Benchmark for BaPtSb (P-6m2)

Lattice constant c: calculated: r²SCAN 4.956 Å; PBE 4.946 Å; PBEsol 4.883 Å | lab: 4.884 Å (ordered AlB2 type)
Band gap: calculated: LAK 0.00 eV; BLYP 0.00 eV; rSCAN 0.00 eV; r²SCAN+rVV10 0.00 eV; TPSS 0.00 eV; LDA+SOC 0.00 eV; PBEsol 0.00 eV; RPBE 0.00 eV; PBE 0.00 eV; r²SCAN 0.00 eV; HSEsol+SOC 0.00 eV; HSE06 0.00 eV; LDA 0.00 eV; WC 0.00 eV | lab: 0 eV (a metal, no gap)
Lattice constant a: calculated: r²SCAN 4.568 Å; PBEsol 4.537 Å; PBE 4.599 Å | lab: 4.535 Å
Superconducting temperature: calculated: r²SCAN 1.8 K; PBEsol with spin–orbit coupling, by McMillan's formula 3.7 K; r²SCAN, by Allen and Dynes formula 2.1 K; anisotropic Eliashberg theory in r²SCAN 1.9 K; PBEsol with spin–orbit coupling 3.5 K; r²SCAN, by McMillan's formula 2 K; isotropic Eliashberg theory in PBEsol 3.2 K; isotropic Eliashberg theory in r²SCAN 1.9 K; PBEsol with spin–orbit coupling, by Allen and Dynes formula 3.9 K; anisotropic Eliashberg theory in PBEsol 3.3 K | lab: 1.64 K (by heat capacity, on single crystals)
Debye temperature: calculated: r²SCAN+rVV10 186 K | lab: 186 K (single crystal, calorimetric, low-temperature specific heat)